Computed values

We ran Tersoff (force field) on GeSi5 in Imm2 (uniaxial strain ε = +2% along [001]) and found that its volume per atom is 20.6 Å³/atom.
When zinc-blende indium(III) antimonide in F-43m is calculated with DFT-PBEsol, the volume per atom is 34.7 Å³/atom. As measured, InSb (F-43m) has a volume of 33.98 Å³/atom (diffraction).
We ran revPBE on face-centered cubic metallic rhodium and found that its volume per atom is 14.3 Å³/atom. In experiments on Rh (Fm-3m), the volume is 13.75 Å³/atom (diffraction).
We ran PBE+U on Tl2MnGe2O6 in Fdd2 and found that its volume per atom is 17.9 Å³/atom.
We ran DFT-PBE on WMoSiN in Pmm2 and found that its volume per atom is 12.9 Å³/atom.
When ZrTaNb4N6 in P3m1 is calculated with PET-MAD-S 1.6 (machine-learned potential), the volume per atom is 10.9 Å³/atom.
When KFeCr2O8 in C2/m (-2% (001) biaxial strain) is calculated with SevenNet-l3i5 (machine-learned potential), the volume per atom is 15.9 Å³/atom.
We ran DFT-PBE on wurtzite cadmium(II) sulfide in P6_3mc and found that its volume per atom is 26.6 Å³/atom. Measurements on CdS (P63mc) find a volume of 25.12 Å³/atom (diffraction).
We ran DFT-PBE on Mn in Fm-3m (remark: doubtful) and found that its volume per atom is 10.7 Å³/atom. Measurements on Mn (I-43m) find a volume of 12.20 Å³/atom (diffraction).
We ran WC on PbCd2SSe2 in P-3m1 (+2.4% biaxial strain in the (0001) plane) and found that its volume per atom is 24.2 Å³/atom.
We ran DFT-PBEsol on PdCoGe in P63/mmc (remark: not the ground state) and found that its volume per atom is 13.2 Å³/atom.
When KVTe2 in R3m is calculated with DFT-PBEsol, the volume per atom is 28.3 Å³/atom.
When RhCo11 in Pmm2 (P = 5 GPa) is calculated with PET-OMat-S (machine-learned potential), the volume per atom is 10.5 Å³/atom.
When TiSiO4 in Pmma is calculated with DFT-PBE, the volume per atom is 20.8 Å³/atom.
When Sr5Bi3 in P6_3/mcm (uniaxial strain ε = +0.75% along [11-20]) is calculated with DFT-PBEsol, the volume per atom is 37.4 Å³/atom.
When SnBi2Se2S in Imm2 is calculated with PET-OMat-S (machine-learned potential), the volume per atom is 27.1 Å³/atom.
When TiMo in Cmmm (P = 8 GPa) is calculated with DFT (LDA), the volume per atom is 14.5 Å³/atom.
We ran DFT-PBE on HfTa2ZrSi4 in Pmm2 (+2% (001) biaxial strain) and found that its volume per atom is 17.3 Å³/atom.
We ran DFT-r2SCAN on ZrSiCSn in Pmm2 and found that its volume per atom is 18.6 Å³/atom.
We ran SevenNet-0 (machine-learned potential) on YNbInC in P63mc and found that its volume per atom is 18.6 Å³/atom.
We ran DFT-PBE on MgHfHg6 in P-6m2 (uniaxial strain ε = -0.75% along [0001]) and found that its volume per atom is 22.3 Å³/atom.
When ordered AlP0.25As0.75 in Cm (Cm ordered phase, 46% dissimilar pairs) is calculated with DFT-PBE, the volume per atom is 22.8 Å³/atom.
We ran PET-MAD-S 1.6 (machine-learned potential) on Na2In2S3 in C2/m (+0.8% (010) biaxial strain) and found that its volume per atom is 24.9 Å³/atom.
We ran DFT-PBE on Mg7S3Se2Te2 in Imm2 and found that its volume per atom is 27.0 Å³/atom.
When α-cristobalite SiO2 in P41212 is calculated with PET-MAD-S 1.6+D3(BJ) (machine-learned potential), the volume per atom is 13.7 Å³/atom. In experiments on it, the volume is 14.27 Å³/atom (296 K, diffraction).
When Ge5Si7 in Cm (-1% (001) biaxial strain) is calculated with GFN1-xTB (tight binding), the volume per atom is 22.7 Å³/atom.
When IrPt3Si4 in Pm (uniaxial strain ε = -1% along [001]) is calculated with PET-OMat-S (machine-learned potential), the volume per atom is 15.0 Å³/atom.
We ran SevenNet-0 (machine-learned potential) on LuGa2AlO6 in R3 and found that its volume per atom is 10.5 Å³/atom.
We ran DFT-PBEsol on ordered Hf0.5Zr0.5O2 in P2_1 and found that its volume per atom is 11.1 Å³/atom.
We ran SevenNet-l3i5+D3(BJ) (machine-learned potential) on BaSrLaRuO6 in R3 (-4.5% biaxial strain in the (0001) plane) and found that its volume per atom is 15.3 Å³/atom.
We ran DFT-PBEsol on W5Mo2 in Fmmm (+2.4% uniaxial strain along [010]) and found that its volume per atom is 15.7 Å³/atom.
When TiO2-II in Pbcn (+1.5% biaxial strain in the (100) plane) is calculated with Buckingham (force field), the volume per atom is 10.1 Å³/atom. In experiments on unstrained TiO2 (P42/mnm), the volume is 10.41 Å³/atom (diffraction).